First-principles data

Crystal	Space group	System	measured	Theory	Remark	Result
BaInGeH	P3m1	-	-	PBEsol on HSE06 bands with spin–orbit coupling	-	directionally averaged electron mobility at 300 K 1826 cm²/Vs; 300 K electron mobility parallel to the basal plane 2499 cm²/Vs; c-axis electron mobility at 300 K 479.1 cm²/Vs; μ<sub>h</sub> (300 K, directional average) 886.2 cm²/Vs; μ<sub>h</sub> in the basal plane at 300 K 1246 cm²/Vs; μ<sub>h</sub>,c (300 K) 167.0 cm²/Vs
Al<sub>2</sub>SrGe<sub>2</sub>O<sub>8</sub>	P-3	-	-	r2SCAN	doubtful: two programs disagree under PBEsol	direction-averaged lattice contribution to the thermal conductivity at 300 K 4.626 W/(m K); basal-plane (⊥ c) lattice thermal conductivity at T = 300 K 4.996 W/(m K); lattice thermal conductivity in the c direction at 300 K 3.885 W/(m K); average lattice thermal conductivity of the isotopically pure crystal at 300 K 4.652 W/(m K)
NiAs-type BaO	-	initial symmetry P63/mmc	BaO (Fm-3m): cohesive energy 5.09 eV per atom	AFQMC	-	crystal binding energy relative to isolated atoms 5.079 eV per atom
Au<sub>8</sub>SF<sub>6</sub>	R-3	-	-	AK13	doubtful: the gap is so narrow that the bands may be inverted	conduction-band effective mass 0.76 m_0
Hg<sub>4</sub>Mg<sub>2</sub>Se<sub>5</sub>S	Cm	biaxially strained by +0.75% in the (100) plane	-	SevenNet-l3i5 (machine-learned potential)	-	lowest zone-center optical phonon frequency (negative if imaginary) 24.70 1/cm
Ti<sub>3</sub>TaC<sub>2</sub>	P-3m1	-	-	PBEsol+DMFT	-	maximum dynamically screened moment of a d shell in the paramagnetic state 0.135 Bohr magnetons; largest instantaneous d-shell magnetic moment 1.548 Bohr magnetons; quasi-particle mass in units of the bare band mass 1.098
Zr3WIn2C2	P3m1	-	-	PBEsol	doubtful	electron-phonon coupling strength λ 0.168
ordered InAs<sub>0.4</sub>Sb<sub>0.6</sub>	R3m	biaxially strained by +1.5% in the (11-20) plane	-	r2SCAN	-	relative change in the (11-20) interplanar spacing -1.015 %
BaZrCu	P4/nmm	on the lattice of BaZrPt	-	HISS+SOC	-	calculated energy band gap 0.00 eV
NbGaF6	P312	+1.6% biaxial strain in the (0001) plane	-	PBEsol	doubtful	volume per atom 18.9 Å^3/atom
MnCuAs	P4/nmm	biaxially strained by -2% in the (001) plane	MnCuAs (tetragonal Cu2Sb type, P4/nmm): ordered moment 3.6 μB (film, for Mn, 300 K, neutron diffraction)	PBEsol+SOC	not the ground state	electronic DOS in a window of about ±0.2 eV centered on the Fermi energy 0.637 states/eV per atom; maximum local spin moment 2.577 Bohr magnetons; magnitude of the largest atomic orbital magnetic moment 0.013 Bohr magnetons
ordered V<sub>3</sub>Sn<sub>0.5</sub>Ge<sub>0.5</sub>	Pm-3	-	-	TM	-	electronic DOS in a window of about ±0.4 eV centered on the Fermi energy 1.308 states/eV per atom; ΔH<sub>mix</sub> relative to V<sub>3</sub>Sn (Pm-3n) and V<sub>3</sub>Ge (Pm-3n) 22.84 meV/atom
Ti<sub>2</sub>PbMgO<sub>6</sub>	Pmm2	-	-	PBEsol	-	isotropic shear modulus μ (Hill approximation) 23.23 GPa; Young's modulus (Voigt–Reuss–Hill average) 62.25 GPa; Voigt-Reuss-Hill Poisson ratio ν<sub>VRH</sub> 0.340; speed of sound (longitudinal, polycrystalline) 4.154 km/s; aggregate shear-wave velocity V<sub>S</sub> 2.046 km/s
Al<sub>2</sub>Se<sub>3</sub>	Imm2	-	-	r2SCAN	-	isotropic shear modulus μ (Hill approximation) 21.55 GPa; Young's modulus (Voigt–Reuss–Hill average) 53.00 GPa; Voigt-Reuss-Hill Poisson ratio ν<sub>VRH</sub> 0.230; speed of sound (longitudinal, polycrystalline) 4.011 km/s; aggregate shear-wave velocity V<sub>S</sub> 2.376 km/s
GeF<sub>4</sub>	I-43m	pressure: 1 GPa	-	PBEsol+D3(BJ)	-	calculated energy band gap 4.68 eV
Bi<sub>2</sub>Cs<sub>2</sub>O<sub>5</sub>	P1	-	-	PBEsol	-	calculated E<sub>g</sub> (direct) 1.584 eV